When B20 MnGe (-3% uniaxial strain along [001]) is calculated with LDA, the magnetic moment is 0.98 μB per atom. Experiment gives unstrained MnGe (cubic B20 (FeSi type), P213) a saturation moment per atom of 1 μB (ceramic, high-field magnetisation).
We ran PET-MAD-S 1.6 (machine-learned potential) on Ti<sub>2</sub>Se in P6<sub>3</sub>/mmc (on the lattice of Hf2Se) and found that its shear modulus (VRH average) is 51.75 GPa, its E<sub>VRH</sub> is 121.3 GPa, its elastic stiffness constant C<sub>11</sub> is 121.1 GPa, its elastic stiffness constant C<sub>12</sub> is 22.51 GPa, its elastic stiffness constant C<sub>13</sub> is 27.06 GPa and its elastic stiffness constant C<sub>33</sub> is 165.5 GPa.
When Fe2Pd3 in Cmcm (spins up-up-down-down) is calculated with LDA, the magnetic moment is 0.00 μB per atom.
We ran RPA@r²SCAN on ScSi<sub>2</sub> in Fm-3m and found that its energy relative to the Cmcm phase is 638.7 meV per atom.